Calculated properties

In the lab, InSb (F-43m) shows a volume of 33.85 Å³/atom (diffraction). With r2SCAN, we obtain for InSb a volume of 35 Å³/atom.
With r2SCAN+rVV10, we obtain for Be3Sb2P4 in P1 a volume of 19 Å³/atom.